- monoclinic K₂CdPbO₄ (space group P2/m), neutral V_{K} defect (site 2 of 2), 32-atom supercell: DD-RSH-CAM theoretical largest energy gap near the Fermi level 1.908 eV, theoretical energy gap between occupied and unoccupied states 0.000 eV, net spin magnetization integrated over the cell 1 Bohr magnetons, max. atomic spin moment ms 0.180 Bohr magnetons
- perovskite ZnGeO₃ (space group Pnma), Si_{Ge} defect, 1 of 8 replaced: HSE06 theoretical largest energy gap near the Fermi level 4.124 eV, theoretical energy gap between occupied and unoccupied states 4.124 eV
- 2H-MoS₂ (space group P6₃/mmc), Si_{Mo} defect, 1 of 8 replaced: r2SCAN+D3(BJ) theoretical largest energy gap near the Fermi level 0.808 eV, theoretical energy gap between occupied and unoccupied states 0.000 eV
- rhombohedral In₂O₃, Na_{In} defect, 1 of 16 replaced: HSE06 theoretical largest energy gap near the Fermi level 1.798 eV, theoretical energy gap between occupied and unoccupied states 0.441 eV, net spin magnetization integrated over the cell 2 Bohr magnetons, max. atomic spin moment ms 0.283 Bohr magnetons [expt.: undoped In2O3 (corundum (α), R-3c): optical gap 3.7 eV]
- monoclinic Mg₃Cd₃S₄Te₂ (space group Cm), Zn_{Mg} defect (site 1 of 3), 1 of 9 replaced: HSE06 theoretical largest energy gap near the Fermi level 1.589 eV, theoretical energy gap between occupied and unoccupied states 1.589 eV
- chalcopyrite AgAlS₂ (space group I4̄2d): RS-DDH theoretical largest energy gap near the Fermi level 3.447 eV, theoretical energy gap between occupied and unoccupied states 3.447 eV [expt.: band gap 3.13 eV (chalcopyrite)]
- trigonal Cd₂HgZn₃Se₆ (space group P3m1), Sb_{Cd} defect (site 2 of 2), doped with 12.5% antimony: HSE06 theoretical largest energy gap near the Fermi level 1.020 eV, theoretical energy gap between occupied and unoccupied states 0.000 eV
- tetragonal FrNa₂SbS₄ (space group I4̄2m), Si_{Sb} defect, 1 of 4 replaced: HSE12 theoretical largest energy gap near the Fermi level 2.551 eV, net spin magnetization integrated over the cell 1 Bohr magnetons, max. atomic spin moment ms 0.157 Bohr magnetons
- Sr₂MnGe₂O₇ melilite: HSE06 theoretical largest energy gap near the Fermi level 3.164 eV, theoretical energy gap between occupied and unoccupied states 3.164 eV, max. atomic spin moment ms 4.245 Bohr magnetons [expt.: band gap 3.5 eV (powder, diffuse reflectance), ordered moment 3.99 μB (for Mn, 2.5 K, neutron powder diffraction)]
- Pb8Se5Te3 (space group R-3m), Li substituting for Pb (site 2 of 4), 4.17% Li: HSE06 theoretical largest energy gap near the Fermi level 0.983 eV, theoretical energy gap between occupied and unoccupied states 0.000 eV
- monoclinic CdHg₂Zn₃Te₆ (space group Cm), neutral V_{Hg} defect (site 2 of 2), 36-atom supercell: HSE06 theoretical largest energy gap near the Fermi level 1.190 eV, theoretical energy gap between occupied and unoccupied states 0.000 eV
- triclinic Mg₂Hg₃Zn₂Te₇ (space group P1), Al_{Zn} defect (site 1 of 2), 1 of 4 replaced: PBEsol theoretical largest energy gap near the Fermi level 0.429 eV, theoretical energy gap between occupied and unoccupied states 0.000 eV
- tetragonal B₄P₂AsSb (space group P4̄m2), S_{As} defect, 1 of 8 replaced: TM theoretical largest energy gap near the Fermi level 0.566 eV, theoretical energy gap between occupied and unoccupied states 0.000 eV
- orthorhombic In₅Al₃Sb₈ (space group Amm2), Ge_{Sb} defect (site 4 of 6), 1 of 16 replaced: HSE06 theoretical largest energy gap near the Fermi level 0.784 eV, theoretical energy gap between occupied and unoccupied states 0.000 eV
- orthorhombic CsSc₂F₇ (space group Cmmm), Lu_{Sc} defect, 1 of 8 replaced: DSH theoretical largest energy gap near the Fermi level 11.84 eV, theoretical energy gap between occupied and unoccupied states 11.84 eV
- CsLaPbF6 (space group P3), neutral Li interstitial, 27-atom cell: PBEsol theoretical largest energy gap near the Fermi level 3.556 eV, theoretical energy gap between occupied and unoccupied states 0.459 eV
- orthorhombic Mg₂Zn₃S₄Se (space group Imm2): HISS theoretical largest energy gap near the Fermi level 3.881 eV, theoretical energy gap between occupied and unoccupied states 3.881 eV
- monoclinic Al₃As₂Sb (space group Pm), neutral V_{As} defect (site 4 of 4), 48-atom supercell: DD-RSH-CAM theoretical largest energy gap near the Fermi level 0.629 eV, theoretical energy gap between occupied and unoccupied states 0.629 eV, net spin magnetization integrated over the cell 1 Bohr magnetons, max. atomic spin moment ms 0.093 Bohr magnetons
- hexagonal K₆MnTe₄ (space group P6₃mc): HSE06 theoretical largest energy gap near the Fermi level 2.341 eV, theoretical energy gap between occupied and unoccupied states 2.341 eV, max. atomic spin moment ms 4.615 Bohr magnetons
- tetragonal Fr₂MgH₄ (space group I4/mmm), neutral Hᵢ defect, 35-atom supercell: HSE06 theoretical largest energy gap near the Fermi level 2.234 eV, theoretical energy gap between occupied and unoccupied states 1.455 eV, net spin magnetization integrated over the cell 1 Bohr magnetons
- triclinic KAuBr₆ (space group P1̄), Cs_{K} defect, 1 of 4 replaced: evGW@r2SCAN theoretical largest energy gap near the Fermi level 3.942 eV, theoretical energy gap between occupied and unoccupied states 3.942 eV
- monoclinic ZrS₃ (space group P2₁/m), Al_{S} defect (site 2 of 3), 1 of 36 replaced: LDA theoretical largest energy gap near the Fermi level 0.615 eV, theoretical energy gap between occupied and unoccupied states 0.000 eV [expt.: undoped ZrS3 (ZrSe3 type, P21/m): optical gap 2.08 eV (single crystal, indirect exciton gap, E perpendicular to b, optical absorption)]
- beta-BiTaO₄, Ge_{Bi} defect (site 2 of 2), 1 of 4 replaced: r2SCANh theoretical largest energy gap near the Fermi level 2.045 eV, theoretical energy gap between occupied and unoccupied states 2.045 eV, net spin magnetization integrated over the cell 1 Bohr magnetons, max. atomic spin moment ms 0.204 Bohr magnetons [expt.: undoped BiTaO4 (P-1): band gap 2.77 eV (powder, UV-visible diffuse reflectance)]
- trigonal Sn₂PtS₂Se₄ (space group P3m1), neutral V_{Se} defect (site 4 of 4), 36-atom supercell: HSE06 theoretical largest energy gap near the Fermi level 0.592 eV, theoretical energy gap between occupied and unoccupied states 0.592 eV